Pb3HfZr2O9 (P3m1) by SevenNet-l3i5 (machine-learned potential) → single-crystal elastic constant C44 36.66 GPa, polycrystalline Poisson's ratio ν (Hill average) 0.314, polycrystalline longitudinal sound velocity 4.693 km/s, polycrystalline transverse sound velocity 2.445 km/s, Debye temperature from elastic wave velocities 329.7 K
LuYO3 (P3m1) by DFT-PBE → formation energy from the elements -3.5 eV per atom
KYPb2O6 (I-42m) by DFT-PBEsol → formation energy from the elements -1.6 eV per atom
B20 CoGe, at 10 GPa by DFT-r2SCAN → calculated energy gap 0.0 eV [expt.: CoGe (P213) at ambient pressure: band gap = 0 eV (metallic, no gap)]
MgCdSSe (R3m) by revPBE → formation energy from the elements -0.8 eV per atom
PtFe5 (C2/m), lattice fixed to that of PtNi5 by DFT-PBE (remark: doubtful) → electronic DOS g(EF) 1.327 states/eV per atom
Ag2NiSn (F-43m) by MACE-MPA-0 (machine-learned potential) (remark: without LO-TO splitting) → highest Γ-point phonon frequency 149 1/cm
CdSO4 (Cmcm) by DFT-r2SCAN → calculated energy gap 3.8 eV
In5GaP6 (P3m1) by PBE+D3 (remark: doubtful: it includes the strain energy of another functional's geometry) → formation energy from the elements -0.3 eV per atom
cubic perovskite CaHfO3 (Pm-3m) by WC → conduction-band effective mass 0.50 m_0
GaSc3O6 (R3) by DFT-PBE (remark: doubtful) → harmonic average of the effective mass of holes over crystal directions 1.285 m_0
trigonal Te, +1.5% strain applied along the [1-100] axis by DFT-PBEsol (remark: without LO-TO splitting) → highest Γ-point phonon frequency 127 1/cm [expt.: unstrained Te (trigonal, P3121): highest zone-centre phonon = 140 cm⁻¹ (300 K, Raman scattering)]
NaAgSe (P4/nmm) by DFT-HSE06 → calculated lowest direct band-gap energy E_dir 1.006 eV
WGeSi (Cmcm) by SCAN (remark: doubtful) → electronic DOS in a window of about ±0.2 eV centered on the Fermi energy 0.091 states/eV per atom
Ni3Al4 (C2/m), -2% uniaxial strain along [010] by DFT-PBEsol → unit-cell parameter a 11.35 Å, unit-cell parameter b 3.764 Å, c-axis lattice parameter 4.787 Å, calculated density 4.835 g cm⁻³, average nearest-neighbor distance 2.385 Å, distance from nickel to the closest atom in its first coordination shell 2.374 Å
AgScF4 (P4/mmm), at 16 GPa by GW (G0W0@LDA) → calculated lowest direct band-gap energy E_dir 4.808 eV
GeZr3O8 (Amm2) by rev-vdW-DF2+U → calculated lowest direct band-gap energy E_dir 2.565 eV
Sc4YInN6 (Pm) by DFT-PBEsol → ⟨d⟩ from the Y site to its 6 NNs 2.347 Å
KLiO8I2 (R-3m), at 2.5 GPa by DFT-PBE → cell volume per atom 16 A^3/atom
GeSe, two-dimensional crystal, biaxial strain ε∥ = +1% by DFT-PBEsol → energy relative to the unstrained structure 1.591 meV/atom, average in-plane stress (tensile positive) 0.687 N/m
Rb2Mn5Sb4 (Cmcm) by DFT-PBE → net magnetic moment μ 0.0 μB per atom
PbGeSe4 (Cmmm) by DFT-PBE → formation energy from the elements 0.1 eV per atom
CaF2 (Fm-3m) by DFT-PBEsol → calculated lowest direct band-gap energy E_dir 7.467 eV [expt.: smallest direct gap = 12.1 eV (far-UV reflectance)]
MnNbP2 (P-3m1) by DFT-PBEsol → net magnetic moment μ 0.4 μB per atom
NbGeC2 (P3m1) by MACE-MPA-0 (machine-learned potential) → cell volume per atom 13 A^3/atom
V4AlC3 MAX phase, +1.5% (0001) biaxial strain by DFT-PBE → unit-cell parameter a 2.970 Å, c-axis lattice parameter 22.61 Å, calculated density 5.132 g cm⁻³, average nearest-neighbor distance 2.139 Å, distance from carbon to the closest atom in its first coordination shell 2.012 Å, maximum distance from C to its first-shell neighbors 2.111 Å [expt.: unstrained V4AlC3 (P63/mmc): a = 2.93, c = 22.74 Å, density = 5.16 g/cm³ (theoretical density from lattice parameters)]
Zn2SnGeO6 (R3) by PET-OMAD-S (machine-learned potential) → K0 196 GPa
cubic perovskite BaZrO3, +2% (111) biaxial strain by optB88-vdW → energy relative to the unstrained structure 11.28 meV/atom, average of the two in-plane principal stresses (tension taken as positive) 5.805 GPa
HfGeO4 (Pc) by SevenNet-0+D3(BJ) (machine-learned potential) → formation energy from the elements -2.7 eV per atom
MgZnO2 (Imma) by DFT-r2SCAN → relative energy vs. R-3m ordering -1.206 meV/atom
Ga2AsSb (R3m), lattice fixed to that of In2AsSb by DFT-PBE → average nearest-neighbor distance 2.711 Å, ⟨d⟩ from the Ga site to its 4 NNs 2.780 Å
CuI (P4/nmm) by PBE+D3(BJ) → cell volume per atom 25 A^3/atom [expt.: CuI (F-43m): volume = 29.08 Å³/atom (diffraction)]